Simulation summary

In the lab, C28H16S2 (P21/c) at ambient pressure shows a volume of 10.14 Å³/atom (113 K, diffraction). At the HSE06+D3(BJ) level, C28H16S2 in P21/c (6 GPa) (remark: doubtful: the cell isn't fully relaxed) shows a volume per atom of 8.0 Å³ per atom.

According to rev-vdW-DF2, Ge2TeSe in P4/mmm (-0.5% uniaxial strain along [110]) has a volume per atom of 24.6 Å³ per atom.